First-principles data

Crystal  Space group  System  Method  Result  measured
LaPbO2Cl  P2_1/m  -  r2SCAN+rVV10  hole mass (harmonic mean over directions) 1.526 m_e  -
BeAg2I2Br2  Fmm2  -  GFN1-xTB (tight binding)  longitudinal speed of sound in a polycrystal 2.205 km/s; transverse speed of sound in a polycrystal 1.073 km/s; elastic Debye temperature 111.9 K  -
BaSe3  P-42_1m  under uniaxial strain of +3.6% in the [100] direction, other dimensions fixed  hybrid DFT (HSE06)  calculated smallest direct gap 1.877 eV  unstrained BaSe3 (P-421m): smallest direct gap = 1.7 eV (powder, optical absorption edge)
InAl6Sb3As4  C2/m  pressurized to 4 GPa  DFT (r2SCAN)  lowest optical phonon at the zone centre (negative if imaginary) 50.53 cm⁻¹  -